Calculated properties

Li2MgZnH6 (Fm-3m) was studied in DFT (PBE), where its computed minimum direct band gap equals 1.167 eV.
SnGeSi2O8 (Cmm2) was studied in DFT (PBE), where its computed minimum direct band gap equals 2.114 eV.
hexagonal Sc₂GaAlO₆ (P6̄m2) (ε_[112̄0] = +2.4%, uniaxial) was studied in GW (G0W0@PBE), where its computed minimum direct band gap equals 5.268 eV.
Within WC, rhombohedral SrHfO₂F₂ (R3m) (same cell size and shape as BaHfO₂F₂) is found to have a computed minimum direct band gap of 4.463 eV.
wurtzite zinc oxide (P6₃mc) was studied in DFT-LDA, where its computed minimum direct band gap equals 0.667 eV. In the lab, ZnO (P63mc) shows a band gap of 3.2 eV (wurtzite).
rhombohedral lead titanate (PbTiO₃) (R3m) was studied in LDA (VWN), where its computed minimum direct band gap equals 2.221 eV.
orthorhombic tin monoxide (SnO) (Pmn2₁) was studied in HSE06@PBE, where its computed minimum direct band gap equals 2.728 eV. In experiments on SnO (P4/nmm), the smallest direct gap is 2.5 eV.
Within HSE06@PBE, monoclinic Zn₃SiGe₂N₆ (C2/m) is found to have a computed minimum direct band gap of 2.290 eV.
tetragonal strontium zirconate (I4/mcm) (ε_[001] = -1.6%, uniaxial) was studied in HSE06@PBE, where its computed minimum direct band gap equals 5.586 eV.
orthorhombic ScAl₂N₃ (Immm) was studied in WC, where its computed minimum direct band gap equals 2.220 eV.
Ga2TeSe (P3m1) (at 2 GPa) was studied in PBE+D3(BJ), where its computed minimum direct band gap equals 0.299 eV. Measurements on GaTe0.5Se0.5 (alloy, monoclinic, C2/m) find a band gap of 1.8 eV (nanostructure, photoluminescence).
Within HSE06 hybrid DFT, monoclinic Al₂SiO₅ (C2/c) is found to have a computed minimum direct band gap of 8.011 eV. Measurements on Al2SiO5 (Pnma) find a band gap of 9.1 eV (single crystal, XPS valence edge plus core-level electron energy loss onset).
Within GLLB-SC, trigonal zinc silicon nitride (ZnSiN₂) (P3m1) (biaxially strained by +2.4% in the (0001) plane) is found to have a computed minimum direct band gap of 1.571 eV.
trigonal W₂Mo₂Se₇Te (P3m1) (biaxially strained by +3% in the (0001) plane) was studied in HSE06@PBE, where its computed minimum direct band gap equals 1.507 eV.
Within r2SCAN meta-GGA, orthorhombic TeMoO₆ (Pmm2) (at 12 GPa) is found to have a computed minimum direct band gap of 1.815 eV.
trigonal Bi₅SbSe₄Te₅ (P3m1) was studied in PBEsol+D3(BJ), where its computed minimum direct band gap equals 0.328 eV.
Within HSE06@PBE, tetragonal BaAl₂ZrO₆ (P4/mmm) (at 10 GPa) is found to have a computed minimum direct band gap of 4.116 eV.
Within DFT (PBEsol), orthorhombic Ba₂ZrTiO₆ (Pmm2) (ε_[001] = +1.5%, uniaxial) is found to have a computed minimum direct band gap of 2.750 eV.
hexagonal titanium dioxide (TiO₂) (P6₂22) was studied in r2SCAN meta-GGA, where its computed minimum direct band gap equals 4.001 eV. Measurements on TiO2 (anatase, I41/amd) find a smallest direct gap of 3.5 eV.
Within PBE+D3(BJ), alpha-silicon nitride (P31c) (biaxially strained by -0.8% in the (0001) plane) is found to have a computed minimum direct band gap of 4.905 eV. Measurements on unstrained Si3N4 (P31c) find an optical gap of 5.6 eV (powder, diffuse reflectance edge).
rhombohedral CaAl₂ZrO₆ (R32) (at 4.5 GPa) was studied in HSE06@PBE, where its computed minimum direct band gap equals 5.746 eV.
trigonal InGa₃Se₃S (P3m1) was studied in HSE06@PBE, where its computed minimum direct band gap equals 1.405 eV.
cubic rubidium fluoride (RbF) (F4̄3m) was studied in GW (G0W0@PBE), where its computed minimum direct band gap equals 8.415 eV. Experiment gives RbF (Fm-3m) an optical gap of 9.5 eV (lowest absorption peak).
tetragonal K₃Ta₂NbO₉ (P4/mmm) ((110) plane strained biaxially by +2%, remaining dimensions unchanged) was studied in vdW-DF, where its computed minimum direct band gap equals 2.160 eV.